{"compound": "Bi2FeAlO6", "space_group": "R3", "system": "+1% uniaxial strain along [0001]", "method": "PBE", "a-axis length [Å]": 5.535, "unit cell dimension c [Å]": 14.00, "density [g/cc]": 8.006, "mean distance to the closest neighbouring atom [Å]": 2.002, "minimum distance from Fe to its nearest neighbors [Å]": 1.953, "distance from iron to the furthest atom in its first coordination sphere [Å]": 2.215}
{"compound": "Ga3PAs2", "space_group": "Cm", "system": "-2.4% uniaxial deformation along [001]", "method": "PBE+D3(BJ)", "CBM effective mass [mₑ]": 0.13}
{"compound": "W2MoS3Se3", "space_group": "Cm", "system": "under biaxial strain of -0.8% in the (001) plane", "method": "GFN1-xTB (tight binding)", "computed Eg [eV]": 1.3}
{"compound": "Zn6S5Se", "space_group": "P3m1", "method": "AM05", "computed smallest valence-to-conduction band gap at the same k-point [eV]": 1.482}
{"compound": "NiAg3", "space_group": "P4/mmm", "method": "PET-OMat-S (machine-learned potential)", "VRH shear modulus G [GPa]": 27.06, "Hill Young's modulus EH [GPa]": 74.76, "Hill-averaged Poisson ratio": 0.382, "polycrystalline longitudinal sound velocity [km s⁻¹]": 3.763, "transverse acoustic velocity vT in polycrystalline form [km s⁻¹]": 1.647, "Debye temperature from elastic constants [K]": 220.1}
{"compound": "TaMnCoAl", "space_group": "F-43m", "method": "PBE", "Hill-averaged Poisson ratio": 0.256, "polycrystalline longitudinal sound velocity [km s⁻¹]": 6.067, "transverse acoustic velocity vT in polycrystalline form [km s⁻¹]": 3.473, "Debye temperature from elastic constants [K]": 487.4}
{"compound": "L12 Pt3Sn", "space_group": "Pm-3m", "system": "at 5 GPa", "method": "PBE", "volume [Å^3/atom]": 17, "experiment": "Pt3Sn (Pm-3m) at ambient pressure: volume = 16.00 Å³/atom (diffraction)"}
{"compound": "ordered Ga0.75Al0.25P", "space_group": "Amm2", "system": "at 1.5 GPa", "method": "PBE", "computed Eg [eV]": 1.6}
{"compound": "TaW", "space_group": "Cmmm", "system": "-1.2% biaxial strain in the (100) plane", "method": "PBEsol", "lowest optical phonon frequency at Γ (imaginary shown as negative) [1/cm]": 143.9}
{"compound": "GaIn2BN4", "space_group": "P3m1", "method": "PBEsol", "volume [Å^3/atom]": 12}
{"compound": "dicobalt germanide", "space_group": "Pnma", "method": "LDA", "net magnetic moment μ [Bohr magnetons per atom]": 0.2}
{"compound": "PbGe9", "space_group": "Imm2", "system": "-4.5% [100] uniaxial strain, lateral dimensions fixed", "method": "PBE", "computed Eg [eV]": 0.0}
{"compound": "RbKVF5", "space_group": "C2/m", "method": "r2SCAN", "computed band gap on the k-point mesh, which may exceed the true gap (0 if below 0.1 eV) [eV]": 1.18}
{"compound": "VAl5", "space_group": "R-3c", "method": "PET-MAD-S 1.6 (machine-learned potential)", "C44 [GPa]": 85.21}
{"compound": "CoNiSi4", "space_group": "P4/mmm", "system": "(001)-plane biaxial strain: +2%, cell clamped out of plane", "method": "PBEsol", "mean distance to the closest neighbouring atom [Å]": 2.333, "minimum distance from Co to its nearest neighbors [Å]": 2.328, "distance from cobalt to the furthest atom in its first coordination sphere [Å]": 2.328}
{"compound": "In6AlN7", "space_group": "I-4m2", "method": "PET-OMAD-S (machine-learned potential)", "C44 [GPa]": 77.57, "Hill-averaged Poisson ratio": 0.324, "empirically predicted hardness HV [GPa]": 8.344, "polycrystalline longitudinal sound velocity [km s⁻¹]": 5.690, "transverse acoustic velocity vT in polycrystalline form [km s⁻¹]": 2.901, "Debye temperature from elastic constants [K]": 395.0}
{"compound": "PbZn2S2Se", "space_group": "P3m1", "system": "constrained to the HgZn2S2Se lattice", "method": "PBE", "CBM effective mass [mₑ]": 0.78}
{"compound": "CuAl2-type Pb2Au", "method": "PET-MAD-S 1.6 (machine-learned potential)", "remark": "without LO-TO splitting", "ω_max(Γ) [1/cm]": 128}
{"compound": "GeSb2S2Te2", "system": "2D sheet, biaxial strain ε∥ = +0.8%", "method": "LDA", "hole effective mass (harmonic mean over directions) [mₑ]": 1.496}
{"compound": "Ce2TiAlO6", "space_group": "P4/mmm", "method": "PBEsol", "a-axis length [Å]": 5.402, "unit cell dimension c [Å]": 3.840, "density [g/cc]": 6.685, "mean distance to the closest neighbouring atom [Å]": 2.048}
{"compound": "ZrWMo2N4", "space_group": "P-3m1", "method": "SevenNet-l3i5 (machine-learned potential)", "volume [Å^3/atom]": 11}
{"compound": "rutile-type silicon dioxide", "system": "+3% uniaxial deformation along [110]", "method": "non-SCC DFTB (tight binding)", "strain energy [meV per atom]": 12.12, "axial stress under uniaxial loading (tensile positive) [GPa]": 16.64}
{"compound": "CoMoS2Se2", "system": "2D sheet", "method": "PBEsol", "DOS near EF (about ±0.2 eV) [states/eV per atom]": 0.579, "spin polarization ratio near the Fermi energy [%]": 52.52, "maximum spin magnetic moment on a single atom [μ_B]": 0.716}
{"compound": "ordered Si0.5Ge0.5", "space_group": "P3m1", "system": "+1% uniaxial deformation along [0001]", "method": "PET-OMAD-S (machine-learned potential)", "remark": "without LO-TO splitting", "ω_max(Γ) [1/cm]": 471, "experiment": "Si0.5Ge0.5 (diamond-type random alloy, Fd-3m): highest zone-centre phonon = 490 cm⁻¹ (film, 300 K, Raman scattering)"}
{"compound": "ordered BiI0.5Br0.5", "space_group": "Cm", "system": "+1.5% shear deformation between [100] and [010]", "method": "PBE+D3(BJ)", "mean distance to the closest neighbouring atom [Å]": 3.011, "minimum distance from Bi to its nearest neighbors [Å]": 2.942, "distance from bismuth to the furthest atom in its first coordination sphere [Å]": 3.116}
{"compound": "GeSi5", "space_group": "Cm", "system": "under biaxial strain of -1.2% in the (001) plane", "method": "Tersoff (force field)", "strain energy [meV per atom]": 3.090, "average in-plane stress (tensile positive) [GPa]": -1.856}
{"compound": "WPI", "space_group": "P-6m2", "method": "r2SCAN+rVV10", "DOS near EF (about ±0.2 eV) [states/eV per atom]": 0.654}
{"compound": "Cu2OSe", "space_group": "P-4m2", "method": "PBEsol", "DOS near EF (about ±0.2 eV) [states/eV per atom]": 0.438, "average Fermi velocity [10⁵ m/s]": 4.736}
{"compound": "AlSb", "space_group": "F-43m", "system": "-3% uniaxial strain along [001]", "method": "GW (G₀W₀@PBE)", "computed smallest valence-to-conduction band gap at the same k-point [eV]": 2.278, "experiment": "unstrained AlSb (zincblende, F-43m): smallest direct gap = 2.3 eV (295 K, critical point E0, electroreflectance)"}
{"compound": "HfZrN2", "space_group": "P-6m2", "system": "-2.25% uniaxial strain along [1-100]", "method": "PBEsol", "a-axis length [Å]": 3.094, "unit cell dimension c [Å]": 5.436, "density [g/cc]": 10.82, "mean distance to the closest neighbouring atom [Å]": 2.226, "minimum distance from N to its nearest neighbors [Å]": 2.218, "distance from nitrogen to the furthest atom in its first coordination sphere [Å]": 2.279}
{"compound": "CuInS2", "space_group": "P3m1", "method": "PBE", "volume [Å^3/atom]": 22, "experiment": "CuInS2 (I-42d): volume = 21.20 Å³/atom (diffraction)"}
{"compound": "1T-tantalum diselenide", "system": "at 2 GPa", "method": "PBEsol", "computed Eg [eV]": 0.0, "experiment": "TaSe2 (phase not stated) at ambient pressure: band gap = 0 eV (a metal, no gap)"}